{"compound": "orthorhombic TbMo₂Fe₁₀", "space_group": "Immm", "method": "DFT (PBE)", "volume [Å³/atom]": 13.3}
{"compound": "cubic antimony", "space_group": "Pm3̄m", "measured": "a = 3.16 Å (diffraction); Sb (rhombic): density 6.62 g/cm³", "method": "DFT (PBE)", "lattice constant a [Å]": 3.103, "density [g/cm³]": 6.768, "mean distance to the nearest neighbour [Å]": 3.103, "shortest distance from Sb to its first shell of neighbours [Å]": 3.103, "longest distance from Sb to its first shell of neighbours [Å]": 3.103}
{"compound": "orthorhombic ordered HfSn₀.₅Ge₀.₅O₄", "space_group": "Immm", "system": "-1.6% biaxial strain parallel to (001)", "method": "MACE-MPA-0 (machine-learned potential)", "energy relative to the unstrained cell [meV/atom]": 10.36, "mean in-plane stress, positive in tension [GPa]": -9.005}
{"compound": "Ge3Si3N8", "space_group": "R3", "system": "+2.4% biaxial strain in the (10-10) plane", "method": "MACE-MPA-0 (machine-learned potential)", "energy relative to the unstrained cell [meV/atom]": 15.73, "mean in-plane stress, positive in tension [GPa]": 9.476}
{"compound": "TaMo2", "space_group": "Fmmm", "method": "LDA (VWN)", "density of states within about 0.2 eV of the Fermi level [states/eV per atom]": 0.535, "mean Fermi velocity [10⁵ m/s]": 7.376}
{"compound": "TaTiMo₂Se₈", "system": "two-dimensional structure", "method": "DFT-LDA", "work function [eV]": 5.75}
{"compound": "Nb2O5", "space_group": "Cmmm", "system": "+0.8% uniaxial strain along [100]", "method": "DFT (PBEsol)", "longest distance from O to its first shell of neighbours [Å]": 2.203, "mean transverse strain [%]": -0.235}
{"compound": "GaAlAsSb", "space_group": "R3m", "system": "on the lattice of GaAlPSb", "method": "HSE06@PBE", "computed band gap [eV]": 1.03}
{"compound": "trigonal zirconium(IV) sulfide", "space_group": "P3̄m1", "method": "DFT-LDA", "volume [Å³/atom]": 20.9}
{"compound": "BiSb3Se4Te2", "space_group": "R3m", "method": "PET-OMAD-S+D3(BJ) (machine-learned potential)", "volume [Å³/atom]": 26.8}
{"compound": "cubic Mo₆CoIr", "space_group": "Pm3̄", "system": "+1.5% biaxial strain parallel to (111)", "method": "PW91", "density of states within about 0.2 eV of the Fermi level [states/eV per atom]": 1.266, "spin polarisation near the Fermi level [%]": -10.85, "largest spin moment on one atom [μB]": 1.176}
{"compound": "Na2PO8I", "space_group": "P3", "method": "SevenNet-0 (machine-learned potential)", "formation energy [eV/atom]": -1.10}